{"formula": "Mo₃Ni₂O₈", "sg": "P6₃mc", "measured": "band gap = 1.7 eV (polar hexagonal A2Mo3O8 (kamiokite type), single crystal, optical transmittance)", "xc": "HSE06", "calculated bandgap energy [eV]": 2.85}
{"formula": "BaInNdO₄", "sg": "P2₁/c", "xc": "HSE06", "remark": "4f levels left out", "calculated bandgap energy [eV]": 4.26}
{"formula": "thulia (Tm₂O₃)", "sg": "Ia3̄", "measured": "band gap = 5.4 eV (optical edge)", "xc": "r²SCAN", "remark": "4f levels left out", "calculated bandgap energy [eV]": 4.63}
{"formula": "Fe₆O₁₅Ti₄", "sg": "P1̄", "xc": "r2SCAN+U", "calculated bandgap energy [eV]": 1.39}